Simulation summary

* KNbSe3 [R3m]: GW (G₀W₀@LDA) calculated band gap 0.79 eV
* Zr3N4 [Fd-3m]: GGA-PBE calculated band gap 0.58 eV; vs experiment: Zr3N4 (phase not stated): band gap 2.2 eV (approximate value)
* TaNb3N4 [No. 25], +3% (001) biaxial strain: GGA-PBEsol calculated band gap 0.00 eV
* Hf2Zr2C3N [No. 160], uniaxially strained by +1.5% along [0001]: r2SCAN meta-GGA calculated band gap 0.00 eV
* KLaTi2O6 [P4/mmm]: HSE06 hybrid DFT calculated band gap 3.32 eV
* ScMg2Se3F [P-6m2], -1.5% biaxial strain in the (0001) plane: HSE06 hybrid DFT calculated band gap 2.46 eV
* Li2NbBiO6 [No. 148], uniaxially strained by -0.75% along [0001]: PBE0@PBE calculated band gap 3.73 eV
* LiNbO3 [No. 14], uniaxially strained by -0.75% along [100]: HSE06 hybrid DFT calculated band gap 4.89 eV; vs experiment: unstrained LiNbO3 (R3c): optical gap 3.79 eV
* rutile-type ZrO2 [No. 136]: GW (G₀W₀@PBE) calculated band gap 5.16 eV; vs experiment: ZrO2 (P21/c): band gap 5.5 eV
* AlInGa2S6 [No. 146], [0001], [1-100] shear strain component = +5.4%: GW (G₀W₀@PBE) (remark: doubtful: the step to a band edge, which was taken from another method's bands, may not hold here) calculated band gap 1.80 eV
* InAlPAs [No. 25], +1% strain along the [001] axis, no transverse cell relaxation: HSE06@PBE calculated band gap 1.74 eV
* BiAsO4 [No. 82]: PBE+D3 calculated band gap 3.37 eV